DFT results

FeSc2O4(OH) in P3m1, no. 156 by r²SCAN+rVV10 => V/N 10.8 A^3/atom
CoMn2TaO6 in P1, no. 1 by DFT-r2SCAN => V/N 10.8 A^3/atom
Mg4Ir4GaP in C2, no. 5 by DFT-r2SCAN => V/N 17.3 A^3/atom
ZnAuGaO3 in R3m, no. 160 by DFT-r2SCAN => V/N 12.0 A^3/atom
Mg3Co2H12 in P-4m2, no. 115 by DFT-r2SCAN => V/N 7.5 A^3/atom
(ClO2)RuF6 in P2/c, no. 13 by r²SCAN+rVV10 => V/N 13.6 A^3/atom
PaPt2Sn2 in P21/m, no. 11 by DFT-r2SCAN => V/N 22.0 A^3/atom
Ba2SbI in Fm-3m, no. 225 by DFT-r2SCAN => V/N 39.2 A^3/atom
NASICON-type lithium zirconium phosphate in R-3c, no. 167 by DFT-r2SCAN => V/N 13.8 A^3/atom; vs experiment: LiZr2(PO4)3 (P21/c): volume = 13.55 Å³/atom (diffraction)
ScVSi in P-62m, no. 189 by DFT-r2SCAN => V/N 16.7 A^3/atom
K2CuP in Cmcm, no. 63 by DFT-HSE06 => V/N 26.6 A^3/atom
TlCuW2O8 in P-1, no. 2 by DFT-r2SCAN => V/N 12.6 A^3/atom
KHTeOF4 in P21, no. 4 by r²SCAN+rVV10 => V/N 14.8 A^3/atom
LuRu in Pm-3m, no. 221 by DFT-PBE => V/N 18.6 A^3/atom; vs experiment: volume = 18.45 Å³/atom (diffraction)
HfPd4Pt4 in I4/mmm by DFT-r2SCAN => V/N 15.5 A^3/atom
Cs2AgScCl6 in Fm-3m, no. 225 by DFT-r2SCAN => V/N 28.7 A^3/atom
ordered KW1.5Mo1.5Te3 in P-6, no. 174, spin-unpolarized by r²SCAN+rVV10 => V/N 34.6 A^3/atom
BaHgO2 in P-31m, no. 162 by HSEsol => V/N 20.8 A^3/atom; vs experiment: BaHgO2 (P6322): volume = 20.59 Å³/atom (diffraction)
Hf7Ti2N8Cl2 in P-3m1, no spin by DFT-PBE => V/N 13.3 A^3/atom
Y2Co2Zn in Immm, no. 71 by DFT-r2SCAN => V/N 18.6 A^3/atom
MgAl2Si2 in P-3m1, no. 164 by DFT-r2SCAN => V/N 19.0 A^3/atom
HgTaOF4 in P-1, no. 2 by r²SCAN+rVV10 => V/N 15.3 A^3/atom
ordered Zr1.5Ti0.5Ni in Fmm2, no. 42 by DFT-PBE => V/N 17.6 A^3/atom
triniobium octachloride (Nb3Cl8) in P3m1, no. 156 by r²SCAN+rVV10 => V/N 22.2 A^3/atom